SevenNet-l3i5 (machine-learned potential) run on KH2PO3Te (space group Cm, #8), substitutional silicon on the phosphorus site (Si_P), site fraction 1/4 finished: substitution energy = -1.52 eV
HSE06 run on SrIn2S4 (space group Cccm, #66) finished: calculated band gap = 3.18 eV
PBEsol run on Si2CGe (space group Pm, #6) finished: lattice constant a = 5.771 Å, lattice constant b = 3.461 Å, lattice constant c = 6.132 Å
PBE+D3(BJ) run on Al2B2PN3 (space group Imm2) (remark: doubtful: the cell and its end members may not have kept one structure) finished: energy of mixing from AlBN2 and AlBP2 in the Imm2 structure = 65.75 meV/atom
MACE-MPA-0 (machine-learned potential) run on Sn4GeS3Te2 (space group Cm, #8), neutral missing tin atom (V_Sn) (site 3 of 4), 30-atom supercell, referenced to the pure elements finished: formation energy = 0.09 eV
AM05 run on CaAu2Cd (space group Fm-3m, #225), (110) face, 9.7 Å thick (remark: doubtful) finished: density of states within about 0.2 eV of the Fermi level = 0.462 states/eV per atom
PBE run on CoCrFeO4 (space group Imma, #74) (remark: not the ground state) finished: formation energy = -1.36 eV/atom
r2SCAN+rVV10 run on MoRuSi (space group F-43m, #216), (110) face, 10.2 Å thick (remark: doubtful: it includes the strain energy of another functional's geometry) finished: surface energy = 2.89 J/m2
PBE run on Co (space group Fm-3m, #225), (001) face, 19.4 Å thick finished: calculated band gap = 0.00 eV; vs measured: bulk Co (A1, Fm-3m): band gap 0 eV (metallic, no gap)
PBE run on PtPdSi2 (space group Pmn21), (100) surface, 3.6 Å film finished: work function = 4.90 eV
PBE run on layered hexagonal ScN, (11-20) face, 9.2 Å thick finished: electron affinity = 2.21 eV
PBE run on B2 LiAg finished: volume = 15.8 Å³/atom; vs measured: volume 15.90 Å³/atom (diffraction)
r2SCAN run on spinel MgGa2O4 (space group Fd-3m), Bi substituting for Mg, 1 in 4 finished: calculated widest gap near the Fermi level = 2.681 eV, calculated gap between filled and empty levels = 0.000 eV
PBEsol run on CdTe (space group P3m1, #156), neutral missing tellurium atom (V_Te), cadmium-rich, 36 atoms/cell finished: formation energy = 1.76 eV
SevenNet-0 (machine-learned potential) run on SnGe2O6 (space group C2, #5) finished: bulk modulus = 29 GPa
PBE run on PdNiSi2 (space group Pmc21) finished: density of states within about 0.2 eV of the Fermi level = 0.261 states/eV per atom